## ScRhTe in F-43m, +0.75% biaxial strain in the (001) plane
GGA-PBEsol results
remark: without LO-TO splitting
ω_max(Γ): 227 cm-1

## Mg₄ZnHgO₆ in C2/m, No. 12
GGA-PBEsol results
average ε∞: 4.627
long-wavelength index of refraction (isotropic average): 2.151

## La2Cr2O3Se2 in I4/mmm
GGA-PBEsol results
remark: not the ground state
DOS within ~0.2 eV of EF: 0.527 states/eV per atom
degree of spin polarisation around EF: 10.21 %
second-order elastic constant C11: -703.6 GPa
second-order elastic constant C12: -790.1 GPa
second-order elastic constant C13: -368.9 GPa
second-order elastic constant C33: -116.2 GPa

## ordered In₀.₄Al₀.₆N in R-3m, No. 166, -1% strain applied along the [11-20] axis
GGA-PBEsol results
lowest zone-center optical phonon frequency (negative if imaginary): 88.91 cm-1
average lattice thermal conductivity at 300 K: 11.86 W m-1 K-1
in-plane (⊥ c) lattice thermal conductivity at 300 K: 13.45 W m-1 K-1
c-axis component of the lattice thermal conductivity tensor at 300 K: 8.679 W m-1 K-1
Tr(κL)/3 at 300 K with zero isotopic mass variance: 11.87 W m-1 K-1

## Cd2Sn2PSb3 in C2
LAK results
remark: doubtful: it includes the strain energy of another functional's geometry
formation energy per atom: -0.12 eV atom⁻¹

## L10 MnPd in P4/mmm, No. 123, -1.5% strain applied along the [110] axis
r²SCAN results
unit cell dimension a: 3.163 angstrom
c-axis length: 2.982 angstrom
density: 8.981 g/cm3
average nearest-neighbor distance: 2.675 angstrom
shortest Mn–neighbor distance in the first coordination shell: 2.675 angstrom
maximum first-shell bond length around manganese: 3.163 angstrom
experimental value: unstrained MnPd (P4/mmm): a = 2.877, c = 3.585 Å (diffraction)

## SiS₂ in Pna2₁, No. 33, ε_biax = +1.5% in the (001) plane, all other strains zero
GGA-PBEsol results
ΔE vs. the undeformed cell: 1.909 meV/atom
mean in-plane normal stress in the tension-positive convention: 0.907 GPa

## Ni3Si2 in R-3m
optPBE-vdW results
volume: 12.5 Å3/atom